| Crystal | Space group | System | measured | Functional | Remark | Result |
|---|---|---|---|---|---|---|
| LiAgCrO4 | I-4 | - | - | evGW@r²SCAN | - | calculated min. direct gap 5.623 eV; median optical excitation energy 9.644 eV |
| scheelite-type CaMoO4 | - | (100) in-plane biaxial strain of +1.6%, no out-of-plane cell relaxation | unstrained CaMoO4 (tetragonal scheelite, I41/a): band gap = 3.79 eV (powder, UV-vis diffuse reflectance) | DFT-HSE06 | - | calculated min. direct gap 5.056 eV; hole eff. mass (directional harmonic avg.) 2.213 mₑ; strain energy 3.063 meV/atom; mean in-plane stress σ_∥ (positive = tensile) 2.628 GPa |
| orthorhombic Bi2Se3 | Pnma | +1.5% biaxial strain in the (001) plane | unstrained Bi2Se3 (tetradymite type, R-3m): band gap = 0.28 eV | GW (G0W0 from r²SCAN) | doubtful: the step to a band edge, which was taken from another method's bands, may not hold here | calculated min. direct gap 1.421 eV |
| W2TiS5Te | Cm | +1% isotropic strain within the (001) plane | - | optB86b-vdW | - | calculated min. direct gap 0.390 eV |